First-principles data

DFT-LDA gives CaCoGe₂Ni [I4̄m2] (-2% (001) biaxial strain) a total magnetic moment per atom of 0.00 Bohr magnetons per atom.

vdW-DF-cx gives AgIrS₂ [P3̄m1] a V/N of 17.4 A^3/atom.

AM05 gives Rh5Co [P4/mmm] a calculated electronic band gap of 0.00 eV.

PET-MAD-S 1.6 (machine-learned potential) predicts that Al₂AsGa₃P₄ [R3m] has an E_form of -0.59 eV/atom.

DFT (PBEsol) gives Mn₄Se₈Sn [R3̄m] (antiferromagnetic order between adjacent (101̄0) planes) a total magnetic moment per atom of 0.11 Bohr magnetons per atom.

BEEF-vdW predicts that O₃RbSn₂Tl [R3̄m] has an electron band mass of 0.49 mₑ.

SOGGA predicts that Ca₃N₂NiO [P4/mmm] (remark: not the ground state) has a total magnetic moment per atom of 0.25 Bohr magnetons per atom.

r2SCAN meta-GGA predicts that La₃RuSi [Pm3̄m] has an average DOS within approximately ±0.2 eV of the Fermi level of 0.492 states/eV per atom, an isotropic shear modulus μ (Hill approximation) of 27.33 GPa, an E_VRH of 70.95 GPa, a C11 of 104.2 GPa, a C12 of 35.65 GPa and a C44 of 23.47 GPa.

PET-OMAD-S (machine-learned potential) gives AlCuIrNb [P4̄3m] a maximum phonon frequency at Γ (simulation cell) of 333.3 cm⁻¹ and a total energy with respect to the F4̄3m-ordered phase of 31.55 meV/atom.

DFT-LDA gives Al₃Cr [I4/mmm] (-1% [001] uniaxial strain) (remark: not the ground state) an E_strained − E_unstrained of 0.762 meV/atom and a tension-positive uniaxial stress of -1.744 GPa.

r2SCAN meta-GGA gives CdCu₄S₄Se₄Si₂Zn [P1] a longest S–neighbour distance in the first coordination sphere of 2.542 Å.

DFT (PBEsol) gives Cd2AlIn3S8 [R-3m] a Debye temperature (elastic) of 282.5 K.

BEEF-vdW predicts that NiWSb2 [P63/mmc] has an average DOS within approximately ±0.2 eV of the Fermi level of 0.454 states/eV per atom.

TASK predicts that B19 AuTi (uniaxially strained by +1.5% along [010], zero transverse strain) has an average DOS within approximately ±0.2 eV of the Fermi level of 0.677 states/eV per atom, an average Fermi velocity of 4.430 10⁵ m/s, a spin polarisation of the electronic states near the Fermi level of 2.55 % and a maximum atom-resolved spin moment of 1.187 Bohr magnetons. Experiment gives unstrained AuTi (orthorhombic Pmma) an ordered moment of 0.15 μB (for Ti, neutron diffraction).

r2SCAN meta-GGA gives CoFe₁₀Pd [C2/m] (uniaxially strained by +2% along [010], zero transverse strain) a total magnetic moment per atom of 2.50 Bohr magnetons per atom.

DFT (PBEsol) gives MnPt₃ [P4/mmm] (+0.8% (001) biaxial strain) a lattice strain Δd/d_0 of the (001) planes of -0.874 %.

HSE06 hybrid DFT predicts that MoS₃Sr [Pm3̄m] (under an applied pressure of 4.5 GPa) has a calculated electronic band gap of 0.00 eV.

PET-OMat-S (machine-learned potential) gives GeSi₅ [R32] an E_form of 0.02 eV/atom.

B3LYP gives AlInSe₆Zn₃ [R3] a calculated smallest valence-to-conduction band gap at the same k-point of 2.595 eV and a median energy of optical excitations of 6.619 eV.

r2SCAN+rVV10 predicts that HfNbPtS₆ [P3m1] (-3% (0001) biaxial strain) has an average DOS within approximately ±0.2 eV of the Fermi level of 0.253 states/eV per atom.

r2SCAN meta-GGA predicts that C₃Zr₂ [Cmcm] has an E_form of -0.22 eV/atom.

HSE06 hybrid DFT gives MnFeNi4Ga2 [P4/mmm] (+1% uniaxial strain along [001]) (remark: doubtful: it relaxed to a cell whose proportions differ from the given one's by over 8%) an average DOS within approximately ±0.2 eV of the Fermi level of 0.211 states/eV per atom, a spin polarisation of the electronic states near the Fermi level of 15.01 %, a maximum atom-resolved spin moment of 4.101 Bohr magnetons, an E_strained − E_unstrained of 0.488 meV/atom and a tension-positive uniaxial stress of 0.951 GPa.

r2SCAN+rVV10 predicts that CSe2 [Pa-3] (at 0.5 GPa) has a hole effective mass (harmonic mean over directions) of 1.044 mₑ.

DFT (PBEsol) predicts that Cu₃Nb₄ [P6/mmm] has a C33 of 376.3 GPa, a C44 of 71.22 GPa, a Poisson's ratio (Hill) of 0.324, a longitudinal wave velocity of the polycrystalline aggregate of 5.662 km/s, a polycrystalline shear wave velocity of 2.889 km/s and a Debye temperature (elastic) of 391.9 K.

AM05 predicts that Co₃Mn₅Nb₃Zn [P3m1] has a total magnetic moment per atom of 0.07 Bohr magnetons per atom.

HSE06+D3 predicts that CS2 [P42/mnm] (at 1 GPa) has a unit cell dimension a of 5.105 Å, a cell parameter along the c axis of 5.933 Å, a mass density of 1.635 g/cc, an average nearest-neighbor distance of 1.539 Å, a distance from carbon to the closest atom in its first coordination shell of 1.539 Å and a longest C–neighbour distance in the first coordination sphere of 1.539 Å. As measured, CS2 (Cmce) at ambient pressure has a density of 1.554 g/cm³.

r2SCAN meta-GGA predicts that CFLaN₂ [Cmcm] has a bulk modulus K of 106 GPa.

SG4 gives Be₄Mg₂Se₃Te₃ [P3m1] (at the lattice parameters of Cd₂Be₄Se₃Te₃) an electron band mass of 0.37 mₑ.

SOGGA predicts that Co₈Ir [I4/mmm] has a V/N of 10.8 A^3/atom.

r2SCAN meta-GGA predicts that tantala (Ta₂O₅) [C2/m] (-0.75% (010) biaxial strain) (remark: doubtful: it relaxed to a cell whose proportions differ from the given one's by over 8%) has an electron band mass of 0.74 mₑ.

HSE06 hybrid DFT predicts that N₆Sc₈Zr [R3̄] has an average DOS within approximately ±0.4 eV of the Fermi level of 0.264 states/eV per atom.

PET-OMAD-S (machine-learned potential) gives Cd₃LiPd₁₈Ta₂ [I4mm] (remark: without LO-TO splitting) an ω_max(Γ) of 332 cm⁻¹.